Compound; Space group; System; Method; Remark; Result; experiment
K3RbCl4F4; #38; -; HSE; -; enthalpy of formation -1.87 eV/atom; -
Mn-Mo compound Mn3Mo; #71; -2.4% (001) biaxial strain; TM; -; magnetic moment per atom 0.83 μ_B/atom; -
Ti-Ta-W-Al compound Ti4TaW3Al2; #99; -; AM05; doubtful: it includes the strain energy of another functional's geometry; enthalpy of formation -0.18 eV/atom; -
lanthanum platinum gallium nitride LaPtGaN; #129; -; r²SCAN; -; room-temperature resistivity 31.6 μΩ-cm; -
La-In-Sn-Al compound La2InSn3Al4; #38; -; rMS-RPBEl; -; enthalpy of formation -0.26 eV/atom; -
Au2HgSnS3Te; Cm; -; DFT-LDA; -; density of states within about 0.2 eV of the Fermi energy 0.128 states/eV per atom; -
Cs4Sn4BrCl11; Pm; -; HSE; -; calculated energy band gap 3.81 eV; -
Mg4Zn4Se3S5; #1; -; PET-OMat-S+D3(BJ) (machine-learned potential); -; enthalpy of formation -1.09 eV/atom; -
calcium palladium ruthenium silicide CaPdRuSi2; #119; -; r²SCAN; -; volume per atom 16.9 Å^3/atom; -
indium aluminum arsenide In2AlAs3; #8; -; r²SCAN; doubtful; volume per atom 22.2 Å^3/atom; -
FrICl2; #166; -; r²SCAN; -; volume per atom 37.6 Å^3/atom; -
GaAl3P3As; #25; -; BEEF-vdW; -; volume per atom 21.6 Å^3/atom; -
Sc2Ni8AlIn; Immm; -; r²SCAN; -; "crystal density 7.099 g/cc; average nearest-neighbor distance 2.428 Å; unit cell dimension a 4.800 Å; b 8.079 Å; c 8.459 Å; average distance d_avg from Al to the 8 nearest atoms 2.426 Å"; -
Zr-Ir-Ni compound Zr2IrNi3; #166; -; GGA-PBEsol; -; lowest q = 0 optical phonon frequency ν_opt (minus sign if imaginary) 52.89 1/cm; -
Ca2La4Sn2AsN; #139; -; HISS; -; calculated energy band gap 0.00 eV; -
scandium ruthenium cobalt carbide ScRuCo2C; #123; +2% biaxial (001) strain at constant perpendicular cell length; PBEsol+SOC; -; magnetic moment per atom 0.20 μ_B/atom; -
cesium silver chloride Cs5AgCl4; #139; -; PET-MAD-S 1.6 (machine-learned potential); -; bulk elastic modulus 13 GPa; -
TaNbMo; Imma; -; SevenNet-0 (machine-learned potential); -; enthalpy of formation -0.04 eV/atom; -
HfRuI6; P-31m; -; r²SCAN+D3(BJ); without LO-TO splitting; highest optical phonon frequency at Γ 198 1/cm; -
beryllium silicide Be2Si; #225; -; HSE; -; calculated energy band gap 0.00 eV; -
TiSiO4; #82; -; GGA-PBEsol; without LO-TO splitting; highest optical phonon frequency at Γ 1071 1/cm; -
anatase-type SnO2; #141; -; G0W0+BSE; -; BSE refractive index at 589 nm 2.038; SnO2 (P42/mnm): refractive index = 2 (mean index)
Bi2AsPSe8; #1; -; HSE06+D3(BJ); -; calculated minimum direct energy gap 1.498 eV; -
copper sulfide CuS; #186; +1.2% (0001) biaxial strain; HSE; -; volume per atom 17.6 Å^3/atom; unstrained CuS (P63/mmc): volume = 17.04 Å³/atom (diffraction)
potassium platinum sulfide K2PtS2; #36; -; rev-vdW-DF2; -; volume per atom 24.7 Å^3/atom; K2PtS2 (Immm): volume = 23.82 Å³/atom (diffraction)
CsICl2; R-3m; -; DD-RSH-CAM; -; calculated energy band gap 4.83 eV; -
Cr4Ga; I4/m; -; r²SCAN; -; lowest q = 0 optical phonon frequency ν_opt (minus sign if imaginary) 212.6 1/cm; -
Hf-Rh-Ni compound HfRh2Ni; #123; -; SCAN; -; calculated energy band gap 0.00 eV; -
sodium silver sulfide NaAgS; #67; -; MACE-MPA-0 (machine-learned potential); -; "Voigt–Reuss–Hill shear modulus 8.43 GPa; Young's modulus (Voigt–Reuss–Hill average) 23.07 GPa; Hill-averaged Poisson ratio 0.368; aggregate compressional wave velocity VP 3.344 km s⁻¹; polycrystalline shear wave velocity 1.529 km s⁻¹; Debye temperature ΘD from the average sound velocity 175.5 K"; -
Cu2Hg2In2TeS5; #1; -; GGA-PBEsol; -; "polycrystalline shear wave velocity 1.857 km s⁻¹; Debye temperature ΘD from the average sound velocity 216.8 K"; -
Ta-Pd compound Ta3Pd2; #139; +1% (001) biaxial strain; r²SCAN-L; -; "density of states within about 0.2 eV of the Fermi energy 0.735 states/eV per atom; ⟨σ∥⟩ (tension positive) 2.629 GPa"; -
In3B4P6As; #160; -; GGA-PBEsol; -; enthalpy of formation 0.11 eV/atom; -